Crystal & Symmetry & Functional & Remark & Result & experiment \\
\hline
full-Heusler Ru$_2$MnSi & - & DFT-r2SCAN & - & volume per atom 13 Å^3/atom & - \\
CrOCl & Pmmn & revTPSS & it relaxed far from the starting structure; in its own antiferromagnetic order & magnetic moment per atom 0.0 Bohr magnetons per atom & - \\
α-Li$_2$IrO$_3$ & C2/m, No. 12 & DFT-HSE06 & - & computed bandgap 1.2 eV & band gap = 0.34 eV (optical conductivity onset) \\
KIn(TeO$_3$)$_2$ & Pnma, No. 62 & B3LYP & - & E$_{form}$ -1.4 eV atom⁻¹ & - \\
AlB2-type ScB$_2$ & - & vdW-DF3-opt2 & - & volume per atom 10 Å^3/atom & volume = 10.08 Å³/atom (diffraction) \\
Cu & Fm-3m, No. 225 & r2SCANh & - & compression modulus 155 GPa & bulk modulus = 131 GPa \\
CsCdInTe$_3$ & C2/c, No. 15 & DFT-PBEsol & - & E$_{form}$ -0.6 eV atom⁻¹ & - \\
rocksalt KBr & Fm-3m, No. 225 & r2SCAN+rVV10 & - & atomization energy per atom 3.18 eV atom⁻¹ & cohesive energy = 3.05 eV per atom \\
B1 YbTe & - & DFT-r2SCAN & - & elastic stiffness constant C$_{33}$ 110 GPa; elastic stiffness constant C$_{44}$ 22.1 GPa; elastic stiffness constant C$_{66}$ 22.1 GPa & - \\
spinel Tm$_2$CdS$_4$ & - & DFT-PBEsol & - & volume per atom 24 Å^3/atom & - \\
alpha-Na$_2$B$_4$O$_7$ & - & revPBE & - & a 6.702 Å; unit-cell edge length b 8.906 Å; c lattice constant 10.855 Å; lattice angle α 93.77 deg; unit-cell angle β 93.97 deg; γ 91.23 deg & - \\
LuNiSi$_3$ & Cmmm, No. 65 & DFT (LDA) & - & longitudinal sound speed c$_l$ 6.19 km/s; transverse sound velocity v$_t$ 3.68 km/s; Debye characteristic temperature 491 K & - \\